First-principles data

When monoclinic Sc2Nb2AuCu [Cm, No. 8] (+1.5% (001) biaxial strain) is calculated with DFT-PBEsol, the a-axis length is 11.30 angstrom, the lattice parameter b is 3.053 angstrom, the lattice parameter c is 6.417 angstrom, the mass density is 8.284 g/cm3, the average distance from each atom to its closest neighbor is 2.726 angstrom and the smallest first-neighbour distance of gold is 2.771 angstrom. When AuAgPb3 [C2] (-4.5% uniaxial strain along [001]) is calculated with DFT-PBEsol, the DOS within ~0.2 eV of EF is 0.420 states/eV per atom and the σ_uniaxial (tensile > 0) is -0.239 GPa. When GeSi3 [P3m1] (-1% biaxial strain in the (10-10) plane) is calculated with Tersoff (force field), the atomic volume is 20 Å³ per atom. When NiZnO2 [Cm] is calculated with revPBE (remark: not the ground state), the DOS within ~0.4 eV of EF is 0.591 states/eV per atom and the largest local magnetic moment (spin contribution) is 1.301 μ_B. When CuPt-ordered InGaAs2 [R3m] is calculated with DFT-PBE, the energy difference ΔE with respect to the Cm phase is 1.95 meV atom⁻¹. When trigonal Zn4Ta2O9 [P-3c1, No. 165] is calculated with DFT-r2SCAN, the directionally averaged hole effective mass (harmonic mean) is 1.481 m₀. We ran DFT-r2SCAN on bcc chromium (remark: doubtful) and found that its atomic volume is 11 Å³ per atom. Experimentally, Cr (Im-3m) has a volume of 11.99 Å³/atom (diffraction). We ran SevenNet-l3i5 (machine-learned potential) on GeSi3O8 [C2] (at 8 GPa) (remark: without LO-TO splitting) and found that its ω_max(Γ) is 1097 cm-1. When monoclinic In2GaB3N6 [Cm, No. 8] is calculated with PET-MAD-S 1.6 (machine-learned potential) (remark: without LO-TO splitting), the ω_max(Γ) is 1147 cm-1. We ran DFT-PBE on tetragonal ZrVSi [P4/nmm, No. 129] and found that its DOS within ~0.2 eV of EF is 0.499 states/eV per atom. When orthorhombic CoNi2Si6 [Immm, No. 71] (-0.5% (001) biaxial strain) is calculated with DFT (LDA), the a-axis length is 3.741 angstrom, the lattice parameter b is 5.295 angstrom, the lattice parameter c is 11.30 angstrom, the mass density is 5.116 g/cm3, the average distance from each atom to its closest neighbor is 2.286 angstrom and the smallest first-neighbour distance of cobalt is 2.282 angstrom. We ran SevenNet-0 (machine-learned potential) on orthorhombic VFeCoNi [Pmmm, No. 47] and found that its formation energy from the elements is -0.1 eV/atom.